Within WC, HfMoGe (space group Pnma) is found to have a density of states within about 0.4 eV of the Fermi level of 0.468 states/eV per atom.

Within PBEsol, BaSr3Zn4In4 (space group Pm, #6) is found to have a density of states within about 0.4 eV of the Fermi level of 0.549 states/eV per atom, a shear modulus (Hill average) of 23.02 GPa, a Young's modulus (Hill average) of 57.95 GPa, a highest zone-centre vibration of the computed cell of 156.2 cm⁻¹, an energy of mixing from BaZnIn and SrZnIn in the C2/m structure of 5.070 meV/atom and a Poisson's ratio (Hill average) of 0.259.

NiPdZn10 (space group C2/m, #12) was studied in r2SCAN, where its density of states within about 0.4 eV of the Fermi level equals 0.251 states/eV per atom.

ZrAuAgZn (space group Imm2, #44) was studied in r²SCAN+D3(BJ)-ATM, where its density of states within about 0.4 eV of the Fermi level equals 0.385 states/eV per atom.

BePbSb2 (space group I-42d) was studied in r2SCAN, where its density of states within about 0.4 eV of the Fermi level equals 0.137 states/eV per atom and its highest zone-centre vibration of the computed cell equals 468.9 cm⁻¹.

LaScAu2Ga2 (space group C2/m, #12) was studied in LDA, where its density of states within about 0.4 eV of the Fermi level equals 0.610 states/eV per atom.

Within r²SCAN+SOC, Ge3BiGaTe6 (space group R3m) is found to have a density of states within about 0.4 eV of the Fermi level of 0.293 states/eV per atom.

Within PBEsol, AlSe (space group Immm) is found to have a density of states within about 0.4 eV of the Fermi level of 0.410 states/eV per atom and a highest zone-centre vibration of the computed cell of 303.3 cm⁻¹.

Within r²SCAN+SOC, LiAg2Cu2 (space group Cmcm, #63) is found to have a density of states within about 0.4 eV of the Fermi level of 0.259 states/eV per atom.

Within r2SCAN, Ti3MoCuNi (space group I4/mmm, #139) is found to have a density of states within about 0.4 eV of the Fermi level of 1.045 states/eV per atom.

MgPd2Al (space group P4/mmm, #123) was studied in LAK, where its density of states within about 0.4 eV of the Fermi level equals 0.350 states/eV per atom.

Zr2FeAl3 (space group R-3m, #166) was studied in r2SCAN, where its density of states within about 0.4 eV of the Fermi level equals 0.710 states/eV per atom, its spin polarisation near the Fermi level equals 5.41 % and its largest spin moment on one atom equals 2.635 μB.

Fe2CoGe (space group P4/mmm, #123) was studied in PBEsol, where its density of states within about 0.4 eV of the Fermi level equals 0.977 states/eV per atom, its spin polarisation near the Fermi level equals -48.70 %, its highest zone-centre vibration of the computed cell equals 304.4 cm⁻¹ and its largest spin moment on one atom equals 2.240 μB.

Ti3GaN2 (space group P6_3/mmc, #194) was studied in LDA, where its density of states within about 0.4 eV of the Fermi level equals 0.490 states/eV per atom.

BaCaSnBi (space group Pmmm, #47) was studied in LDA, where its density of states within about 0.4 eV of the Fermi level equals 0.548 states/eV per atom.

Within HSE06+D3(BJ), 3R-NbSe2 (space group R3m) is found to have a density of states within about 0.4 eV of the Fermi level of 0.591 states/eV per atom.

Within PBEsol, Rh3P2 (space group P-4m2, #115) is found to have a density of states within about 0.4 eV of the Fermi level of 0.554 states/eV per atom.

NiPdZn2As2 (space group P-4m2, #115) was studied in LDA, where its density of states within about 0.4 eV of the Fermi level equals 0.307 states/eV per atom.

Ag2In (space group C2/c, #15) was studied in HSE06, where its density of states within about 0.4 eV of the Fermi level equals 0.249 states/eV per atom.

MgRuO4 (space group P2/c) was studied in HSE03, where its density of states within about 0.4 eV of the Fermi level equals 0.374 states/eV per atom.

Ta5V (space group P4/mmm, #123) was studied in SOGGA, where its density of states within about 0.4 eV of the Fermi level equals 1.368 states/eV per atom.

Ti4TaNbMo6 (space group Cm) was studied in SOGGA, where its density of states within about 0.4 eV of the Fermi level equals 0.920 states/eV per atom and its energy of mixing from Ti2NbMo3 and Ti2TaMo3 in the Amm2 structure equals 0.254 meV/atom.

Within r2SCAN, Sc2IrAg (space group Immm) is found to have a density of states within about 0.4 eV of the Fermi level of 0.571 states/eV per atom and a highest zone-centre vibration of the computed cell of 271.4 cm⁻¹.

Within PBEsol, Mo3Ta2NbC6 (space group P-3m1, #164) is found to have a density of states within about 0.4 eV of the Fermi level of 0.453 states/eV per atom, a shear modulus (Hill average) of 200.4 GPa, a Young's modulus (Hill average) of 504.0 GPa, an elastic constant C11 of 594.9 GPa, an elastic constant C12 of 205.2 GPa and an elastic constant C13 of 241.4 GPa.

Within optB88-vdW, Ta2NbRh9 (space group P-3m1, #164) is found to have a density of states within about 0.4 eV of the Fermi level of 0.617 states/eV per atom.

In the lab, MgB2 (P6/mmm) shows a plasma energy of 6.3 eV (roughly, along c, from the spectral weight below 1.7 eV, at room temperature, by ellipsometry and reflectivity, on a single crystal) and a plasma energy of 6.3 eV (in the basal plane, 295 K, ellipsometry and reflectivity). hexagonal MgB2 was studied in PBEsol, where its density of states within about 0.4 eV of the Fermi level equals 0.227 states/eV per atom, its Drude plasma energy (mean over directions) equals 7.126 eV, its Drude plasma energy (in the basal plane) equals 7.272 eV, its Drude plasma energy (along c) equals 6.824 eV, its resistivity times mean free path, ρλ (mean over directions) equals 8.939 10⁻¹⁶ Ω m² and its resistivity times mean free path, ρλ (in the basal plane) equals 8.293 10⁻¹⁶ Ω m².

CuCo2Ni2 (space group C2/m, #12) was studied in HSE06 (remark: doubtful: the cell isn't fully relaxed), where its density of states within about 0.4 eV of the Fermi level equals 0.378 states/eV per atom, its spin polarisation near the Fermi level equals -43.22 % and its largest spin moment on one atom equals 2.066 μB.

InGa5P3Bi3 (space group P3m1, #156) was studied in r2SCAN, where its density of states within about 0.4 eV of the Fermi level equals 0.188 states/eV per atom.

Zr6AgAuZn4 (space group I4/mmm, #139) was studied in TM (remark: doubtful: the cells may differ in a second way, such as a distortion that only some of them made, so their differences needn't come from the stated change), where its density of states within about 0.4 eV of the Fermi level equals 0.908 states/eV per atom.

Within HSE06, LaOs2Si2 (space group I4/mmm, #139) is found to have a density of states within about 0.4 eV of the Fermi level of 0.363 states/eV per atom.

CuIn2 (space group Fm-3m) was studied in r²SCAN+D3(BJ), where its density of states within about 0.4 eV of the Fermi level equals 0.315 states/eV per atom.

IrRh2Si2 (space group C2/m, #12) was studied in LDA, where its density of states within about 0.4 eV of the Fermi level equals 0.250 states/eV per atom.